Calculated properties

| Formula | Space group | System | Functional | Theoretical minimum direct energy gap [eV] | measured |
|---|---|---|---|---|---|
| NaI | Fm-3m | - | HSE06@PBE | 4.630 | band gap = 5.9 eV (at an uncertain temperature) |
| cubic SrF2 | - | -1.6% biaxial strain in the (001) plane | HSE06@PBE | 9.243 | - |
| ScAlN2 | P-4m2 | on the lattice of GaAlN2 | HSE | 4.230 | - |
| LiInO2 | I41/amd | - | HSE06@PBE | 4.032 | - |
| AlYN2 | P3m1, No. 156 | at 6 GPa | HSE06@PBE | 3.860 | - |
| half-Heusler AlLiSi | - | - | HSE | 2.336 | - |
| half-Heusler ZrNiSn | F-43m | - | SCAN | 1.197 | smallest direct gap = 1.0 eV (half-Heusler, single crystal, optical reflectivity with Kramers-Kronig analysis) |
| antifluorite Na2Te | - | at 1.5 GPa | GLLB-SC | 4.719 | - |
| ZnKSb | P63/mmc, No. 194 | - | HSE | 1.310 | - |
| NaCl-type CaTe | - | - | HSE | 3.499 | - |
| Li3Sb | Fm-3m | +1.6% biaxial strain in the (001) plane | GW (G0W0 from LDA) | 3.061 | Li3Sb (Fm-3m): smallest direct gap = 3.1 eV (film, optical) |
| B2AsSb | R3m, No. 160 | +1.5% uniaxial strain along [0001] | HSE06@PBE | 2.230 | - |
| GaLiSe2 | I-42d, No. 122 | - | GGA-PBEsol | 2.118 | band gap = 3.3 eV (powder, diffuse reflectance) |
| MgO | - | at 3 GPa | GW (G0W0 from PBE) | 7.384 | MgO (rock-salt, Fm-3m) at ambient pressure: band gap = 7.8 eV (approximate) |
| rock-salt RbBr | Fm-3m | - | GGA-PBEsol | 4.227 | band gap = 7.7 eV (single crystal) |
| wurtzite CdS | P63mc | - | GGA-PBE | 1.218 | band gap = 2.4 eV (bulk) |